Computed values

crystal & space group & case & observed & theory & remark & result \\
\hline
Sc2BiFeO6 & Cm & +2% biaxial strain in the (001) plane & - & PBE+U & - & magnetic moment per atom 0.5 μB per atom \\
PtPd$_2$CoSi$_4$ (platinum palladium cobalt silicide) & #6 & - & - & SevenNet-l3i5 (machine-learned potential) & without LO-TO splitting & highest phonon wavenumber at q = 0 (without LO–TO splitting) 392 1/cm \\
Zn$_4$InAlO$_7$ (zinc indium aluminum oxide) & #194 & - & - & PBE & - & frequency of the lowest Γ-point optical mode (negative values denote imaginary frequencies) 26.84 1/cm \\
InGa$_2$P$_2$As & #156 & - & - & PBEsol & - & computed band-gap energy 0.2 eV \\
Au$_2$AgSn intermetallic & #38 & +3% uniaxial deformation along [001] & - & PBEsol & doubtful & total energy per atom referenced to zero strain 1.017 meV/atom \\
Si$_5$Sn & #155 & - & - & PET-MAD-S 1.6 (machine-learned potential) & - & second-order elastic constant C$_{44}$ 20.86 GPa \\
GST124 (GeSb$_2$Te$_4$) & #119 & at 0.5 GPa & - & PBEsol & - & mean atomic volume 30 Å³/atom \\
B2 VRu & Pm-3m & -1% biaxial strain in the (001) plane & unstrained VRu (Pm-3m): volume 13.50 Å³/atom (diffraction) & LDA & - & mean atomic volume 13 Å³/atom \\
ordered Ta$_{1.5}$Nb$_{0.5}$Se$_8$I & #22 & - & - & PET-OMat-S+D3(BJ) (machine-learned potential) & - & mean atomic volume 25 Å³/atom \\
hexagonal WSi2 & P6222 & -2% biaxial strain in the (11-20) plane & WSi2 (I4/mmm): highest zone-centre phonon 450 cm⁻¹ (film, Raman scattering) & PBEsol & without LO-TO splitting & highest phonon wavenumber at q = 0 (without LO–TO splitting) 451 1/cm \\
TiBiSc₂O₆ & R32 & - & - & AM05+U & - & magnetic moment per atom 0.1 μB per atom \\
α-gallium(III) oxide & #167 & biaxially strained by +1.6% in the (0001) plane, cell otherwise fixed & - & GFN1-xTB (tight binding) & - & total energy per atom referenced to zero strain 5.655 meV/atom; mean biaxial stress (tension positive) 5.258 GPa \\
TaMoS$_4$ (tantalum molybdenum sulfide) & - & atomically thin sheet & - & WC & - & electronic density of states near the Fermi level (within about 0.2 eV) 0.437 states/eV per atom \\
TaVO$_4$ (tantalum vanadium oxide) & #31 & - & - & PBEsol & - & mean atomic volume 11 Å³/atom \\
ordered Hf$_{0.5}$Zr$_{0.5}$Sn$_{0.5}$Si$_{0.5}$O$_4$ & #47 & - & - & MACE-MPA-0 (machine-learned potential) & - & frequency of the lowest Γ-point optical mode (negative values denote imaginary frequencies) -112.7 1/cm \\
Na2OsS4 & P-62m & - & - & PBE & - & electronic density of states near the Fermi level (within about 0.4 eV) 0.672 states/eV per atom \\